First-principles data

Q: What does SevenNet-0 (machine-learned potential) give for tetragonal Co3GeO4 [#121]?
A: The lowest zone-center optical phonon frequency (negative if imaginary) is 58.67 cm^-1.

In experiments on ScVO4 (I41/amd), the volume is 11.72 Å³/atom (diffraction).
Task: estimate the DFT (PBEsol) result for scheelite-type ScVO4.
Answer: average volume per atom 10.3 Å3/atom

Q: What does HSE06+D3 give for triclinic ZrS2I2 [#2] (under biaxial strain of +0.5% in the (001) plane)?
A: The cell length a is 7.206 angstrom, the length of lattice vector b is 7.222 angstrom, the length of lattice vector c is 8.030 angstrom, the density is 4.248 g/cm^3, the mean nearest-neighbor separation is 2.512 angstrom and the shortest Zr–neighbor distance in the first coordination shell is 2.579 angstrom.

Q: What does SevenNet-l3i5+D3(BJ) (machine-learned potential) give for orthorhombic KAlTe2 [#71]?
A: The lowest zone-center optical phonon frequency (negative if imaginary) is -31.03 cm^-1.

Task: estimate the PET-OMat-S (machine-learned potential) result for tetragonal AuBSe2 [#122] (remark: without LO-TO splitting).
Answer: highest optical phonon frequency at Γ 536 cm^-1

Task: estimate the OFR2 result for trigonal MnRh3Ga2 [#164] (++−− spin pattern).
Answer: largest local magnetic moment (spin contribution) 3.708 Bohr magnetons

Task: estimate the r2SCAN meta-GGA result for tetragonal Zn4CdS4Te [#87].
Answer: DOS within ~0.2 eV of E_F 0.134 states/eV per atom

Q: What does DFT-LDA give for Pt2CuAl4 [R-3m] (remark: doubtful: it includes the strain energy of another functional's geometry)?
A: The E_form is -0.77 eV per atom.